First-principles data

ordered Ba0.5Ca0.5TiO3 in P4/mmm (+3.6% [110]/[001] shear strain) was studied in PBE, where its E(ε) − E(0) equals 3.542 meV/atom and its shear stress component equals 3.099 GPa. K3RbSeTe4 in Imm2 (-1.5% biaxial strain in the (001) plane, other dimensions held) was studied in HSE06, where its calculated Eg^dir equals 1.167 eV. cubic cuprous sulfide was studied in AM05, where its calculated bandgap equals 0.0 eV. Measurements on Cu2S (phase not stated) find a band gap of 1.2 eV. WMoS3Se in P3m1 was studied in PBE+D3(BJ), where its calculated Eg^dir equals 1.125 eV. GdB2C2 in P4/mbm was studied in PBE+U, where its cell parameter a equals 5.369 Å and its c-axis length equals 3.668 Å. Within PBE, rubidium lutetium sulfide (RbLuS2) in R-3m is found to have a directionally averaged hole effective mass (harmonic mean) of 0.514 mₑ. α-bismuth(I) iodide (+2.4% [010]/[100] shear strain) was studied in PBE+D3(BJ), where its calculated Eg^dir equals 0.530 eV. When BiI (C2/m) is measured, the band gap is 0.17 eV (roughly, a direct gap, at 80 K, by angle-resolved photoemission, on a single crystal). Within rev-vdW-DF2, HfSiP2Br2 in Pm (at 0.5 GPa) is found to have a mean atomic volume of 25 Å³ per atom. HfMoN2 in P-6m2 (+1.5% shear strain between [11-20] and [1-100]) was studied in MACE-MPA-0 (machine-learned potential), where its E(ε) − E(0) equals -1.569 meV/atom and its shear stress component equals -0.809 GPa. Within PBEsol, η-Zn2Mg is found to have a ΔEf of -0.1 eV per atom. When it is measured, the formation enthalpy is -32.7 kJ/mol, or -0.113 eV/atom (298 K, tin solution calorimetry). niobium(IV) carbide in F-43m (+0.75% uniaxial strain parallel to [111]) was studied in PET-OMat-S (machine-learned potential), where its E(ε) − E(0) equals 0.514 meV/atom and its uniaxial stress (tension positive) equals 1.416 GPa. SnGeTiSiO8 in Imm2 was studied in r²SCAN, where its directionally averaged hole effective mass (harmonic mean) equals 1.551 mₑ. Within PBE+U, a 2D sheet of copper nickel oxide (CuNiO4) (in-plane εxx = εyy = +3%) is found to have an EA of 7.8 eV. Within PBEsol, PbSn intermetallic in P3m1 is found to have a density of states within about 0.2 eV of the Fermi energy of 0.452 states/eV per atom. Within revPBE, hafnium cobalt silicide (HfCoSi) in F-43m is found to have a density of states within about 0.2 eV of the Fermi energy of 1.359 states/eV per atom, a mean Fermi speed of 1.778 10⁵ m/s, a spin polarisation near the Fermi level of -29.09 % and a maximum atom-resolved spin moment of 0.411 μ_B. Within PBEsol, a 2D sheet of vanadium tin selenide (VSnSe4) (in-plane εxx = εyy = -1.6%) is found to have an E(ε) − E(0) of 3.135 meV/atom and an average in-plane stress (tensile positive) of -1.162 N/m. Within LDA, MnSiSb2 in P3m1 (+1.5% biaxial strain in the (0001) plane) is found to have a density of states within about 0.2 eV of the Fermi energy of 0.571 states/eV per atom, a mean Fermi speed of 3.597 10⁵ m/s, a spin polarisation near the Fermi level of -41.62 %, a maximum atom-resolved spin moment of 3.166 μ_B, an E(ε) − E(0) of 2.186 meV/atom and a mean biaxial stress (tension positive) of 0.913 GPa. Within PBE+D3(BJ), β-GaSe in P63/mmc (+2.25% shear strain between [1-100] and [0001]) (remark: doubtful) is found to have a total (electronic + ionic) dielectric constant of 10. As measured, unstrained GaSe (hexagonal, P63/mmc) has a static permittivity of 10.6 (in the basal plane). Ti2CN in R-3m was studied in PBEsol, where its density of states within about 0.2 eV of the Fermi energy equals 0.338 states/eV per atom and its mean Fermi speed equals 5.903 10⁵ m/s. ordered Mg0.5Cd0.5CuO2 in Pm (Pm-ordered, unlike-pair fraction 46%) was studied in HSEsol, where its maximum atom-resolved spin moment equals 0.761 μ_B. GaAl4As5 in Imm2 was studied in LDA, where its total (electronic + ionic) dielectric constant equals 12. Ru4GeSn in P-6m2 was studied in PBE (remark: doubtful: it includes the strain energy of another functional's geometry), where its ΔEf equals 0.2 eV per atom. zinc blende ZnS in F-43m was studied in PET-OMat-S (machine-learned potential), where its mean atomic volume equals 20 Å³ per atom. Measurements on it find a volume of 20.51 Å³/atom (diffraction). Within PBE, titanium iron antimonide (Ti5Fe4Sb4) in R3m is found to have a cell parameter a of 4.273 Å and a c-axis length of 41.29 Å. Mo3TiCN3 in P3m1 (-2.25% equibiaxial strain in (11-20)) was studied in SevenNet-0 (machine-learned potential), where its E(ε) − E(0) equals 17.35 meV/atom and its mean biaxial stress (tension positive) equals -11.92 GPa. Within rev-vdW-DF2, bismuth scandium oxide in P4mm is found to have a ρ of 6.918 g/cm^3, a mean nearest-neighbor separation of 2.068 Å, a cell parameter a of 3.837 Å, a c-axis length of 4.923 Å and an average of the 5 shortest interatomic distances from the Sc site of 2.038 Å. iron palladium nickel boride (Fe2PdNiB2) in Cm (+2.25% [100]/[010] shear strain) was studied in PBEsol, where its density of states within about 0.4 eV of the Fermi energy equals 0.741 states/eV per atom, its spin polarisation near the Fermi level equals -34.97 %, its maximum atom-resolved spin moment equals 2.282 μ_B, its E(ε) − E(0) equals 1.238 meV/atom and its shear stress component equals 1.860 GPa. barium zinc phosphide (BaZn2P2) in P-3m1 was studied in LDA, where its mean atomic volume equals 21 Å³ per atom. Experiment gives BaZn2P2 (I4/mmm) a volume of 21.37 Å³/atom (diffraction). gallium aluminum nitride (GaAl2N3) in Cm (Cm-ordered, unlike-pair fraction 44%) was studied in MACE-MPA-0 (machine-learned potential), where its ΔEf equals -1.1 eV per atom. TaHg3 intermetallic in Pm-3m was studied in r²SCAN, where its frequency of the lowest Γ-point optical mode (negative values denote imaginary frequencies) equals 64.54 cm-1. GaBP2 in P-4m2 (Pmm2-ordered, unlike-pair fraction 67%) was studied in HSE06@PBE, where its calculated bandgap equals 1.1 eV. Within PBE0@PBE, ZrHf3O8 in Cmmm (+1.8% shear strain between [001] and [100]) is found to have a calculated Eg^dir of 6.398 eV.